B2NP (space group P-4m2), +0.5% uniaxial strain along [001] by HSE06@PBE → theoretical direct band gap 1.390 eV
ScAlN2 (space group P-4m2) by GW (G0W0@PBE) → theoretical direct band gap 4.183 eV
B1 magnesium monosulfide, under +1.5% shear between [110] and [001] by GW (G0W0@PBE) → theoretical direct band gap 5.152 eV
cadmium dichloride (space group Pnnm) by PBE → theoretical direct band gap 2.598 eV [experimental value: CdCl2 (R-3m): band gap 6.4 eV (single crystal, near-normal-incidence reflectance)]
rhombohedral LaGaO3 (space group R-3c) by mBJ → theoretical direct band gap 4.627 eV [experimental value: LaGaO3 (Pnma): band gap 4.4 eV]
rhombohedral germanium(II) telluride, -3% uniaxial strain parallel to [1-100] by PBEsol0 → theoretical direct band gap 1.621 eV
rock-salt caesium bromide by GW (G0W0@PBEsol) → theoretical direct band gap 6.837 eV [experimental value: CsBr (Pm-3m): band gap 7.18 eV]
AlBNAs (space group R3m) by PBEsol → theoretical direct band gap 0.555 eV
CaCd2P2 (space group P-3m1) by HSE06@PBE → theoretical direct band gap 1.693 eV [experimental value: band gap 1.58 eV (powder, photoluminescence)]
hexagonal lanthanum sesquioxide, +2.4% (0001) biaxial strain by HSE06@PBE → theoretical direct band gap 5.842 eV [experimental value: La2O3 (C-form, Ia-3): optical gap 5.6 eV (film, onset of strong absorption, UV absorption edge)]
rock-salt barium monotelluride by PBE0@PBE → theoretical direct band gap 3.286 eV
HfPtSi (space group F-43m) by LDA → theoretical direct band gap 2.122 eV
rock-salt baria by PBE0@PBE → theoretical direct band gap 4.085 eV [experimental value: smallest direct gap 3.98 eV (NaCl type, single crystal, 2 K, direct gap at X point)]
rhombohedral lanthanum aluminium oxide, P = 4 GPa by HSE06@PBE → theoretical direct band gap 5.903 eV [experimental value: LaAlO3 (R-3c) at ambient pressure: band gap 5.6 eV (single crystal, optical measurement)]
BeZnSeTe (space group R3m), +3% uniaxial strain along [0001], other dimensions held by HSE06@PBE → theoretical direct band gap 2.176 eV
rock-salt rubidium fluoride (space group Fm-3m) by HSE06@PBE → theoretical direct band gap 7.963 eV [experimental value: band gap 10.3 eV]
defect chalcopyrite zinc aluminum selenide by LDA → theoretical direct band gap 2.067 eV [experimental value: band gap 3.5 eV (single crystal, 298 K)]
hexagonal Li3Sb (space group P63/mmc) by HSE06@PBE → theoretical direct band gap 2.529 eV [experimental value: Li3Sb (Fm-3m): smallest direct gap 3.1 eV (film, optical)]
zinc-blende InP (space group F-43m), +2.4% uniaxial strain along [111], other dimensions held by mBJ → theoretical direct band gap 1.413 eV [experimental value: unstrained InP (zincblende, F-43m): band gap 1.42 eV (direct)]
SnGeSi4 (space group I-4m2) by GW (G0W0@PBE) → theoretical direct band gap 0.762 eV
B4 zinc monoxide, -1% uniaxial strain parallel to [0001] by GW (G0W0@PBE) → theoretical direct band gap 1.870 eV [experimental value: unstrained ZnO (P63mc): band gap 3.37 eV (300 K)]
ZrPtGe (space group F-43m), P = 12 GPa by SCAN → theoretical direct band gap 2.216 eV
Zn2SSe (space group P-4m2) by r2SCAN+rVV10 → theoretical direct band gap 2.162 eV
zinc-blende cadmium(II) telluride (space group F-43m), +1% (001) biaxial strain by HSE06@PBE → theoretical direct band gap 1.385 eV [experimental value: unstrained CdTe (sphalerite, F-43m): band gap 1.5 eV (at Γ)]